1. Ge [P43212]: GFN1-xTB (tight binding) volume 22.4 Å³/atom; vs measured: volume 20.45 Å³/atom (diffraction)
2. Ga5N2P2As [Imm2]: GGA-PBEsol bulk modulus 108 GPa
3. AlGa2TlAs4 [I-42m]: GGA-PBEsol shear modulus (Hill average) 35.03 GPa, Young's modulus (Hill average) 88.59 GPa, elastic constant C11 93.46 GPa, elastic constant C12 46.54 GPa, elastic constant C13 46.99 GPa, elastic constant C33 96.11 GPa
4. In3SbTe2 [I4/mmm]: GGA-PBEsol lowest optical phonon at the zone centre (negative if imaginary) 26.51 cm⁻¹